Computed values

HSE06@PBE run on WSSe (P-3m1), sheet, 2 layers finished: calculated band gap = 1.58 eV; vs measured: WSSe (P3m1): optical gap = 1.9 eV (film, 1 layer, 0 K, photoluminescence)
LAK run on monoclinic Ru2 S1 Sb2 Te1 (No. 4) finished: calculated band gap = 0.98 eV
r2SCAN run on orthorhombic intermetallic Ru3Pt (No. 44), (100) slab, 6.8 Å thick film finished: calculated band gap = 0.00 eV
PBEsol run on trigonal In2GaAlP4 (indium gallium aluminum phosphide) (No. 156) finished: calculated band gap = 0.63 eV; vs measured: Al0.25Ga0.25In0.5P (alloy, F-43m): band gap = 2.25 eV (disordered alloy, at direct-indirect crossover composition)